Calculated properties

## Ge3Br2I4 (P-3m1)
optB88-vdW results
bulk modulus B0: 18 GPa

## IrPdNi2Si4 (Pm)
PBEsol results
ρ_calc: 8.374 g/cc
average nearest-neighbor distance: 2.318 Å
unit-cell edge length a: 5.371 Å
cell parameter along the b axis: 3.321 Å
unit cell dimension c: 5.874 Å
angle between the a and c axes of the conventional cell: 90.25 °

## W2Mo (P-3m1), biaxially strained by +1.5% in the (0001) plane
PBE results
lowest optical-branch frequency at the BZ center (negative for an imaginary mode): 149.6 cm^-1

## NbCd (Pmma), +1% biaxial (001) strain at constant perpendicular cell length
PBEsol results
average DOS within approximately ±0.2 eV of the Fermi level: 0.792 states/eV per atom
average vF: 3.758 10⁵ m/s
strain energy Es: 2.881 meV atom⁻¹
mean in-plane stress σ∥ (positive = tensile): 3.105 GPa

## VBiAl2O6 (R3), in the unit cell of ScBiAl2O6
r2SCAN results
average DOS within approximately ±0.2 eV of the Fermi level: 0.454 states/eV per atom
spin polarization ratio near the Fermi energy: 100 %
highest spin moment of any atom: 1.905 μ_B

## Bi2O2S (I4/mmm), in the unit cell of Bi2O2Se
PBE results
remark: doubtful
directional harmonic mean hole mass ⟨1/mh*⟩⁻¹: 0.563 m_0

## In3GaBi4 (P-43m)
PBEsol results
average DOS within approximately ±0.2 eV of the Fermi level: 0.104 states/eV per atom

## 2H-PbI2, biaxially strained by -2.4% in the (0001) plane
PBEsol+D3(BJ) results
volume: 37 Å^3/atom
experiment: unstrained PbI2 (P-3m1): volume = 41.79 Å³/atom (diffraction)

## GaAl2As3 (P3m1)
LDA results
directional harmonic mean hole mass ⟨1/mh*⟩⁻¹: 0.170 m_0

## SnHfO4 (Cmmm)
CHGNet 0.3.0 (machine-learned potential) results
volume: 13 Å^3/atom

## t-ZrO2, uniaxial [001] strain of +2.4%
PBEsol results
lowest optical-branch frequency at the BZ center (negative for an imaginary mode): 97.15 cm^-1

## PdCuSn8 (C222)
r2SCAN results
remark: doubtful: it includes the strain energy of another functional's geometry
formation enthalpy: 0.0 eV atom⁻¹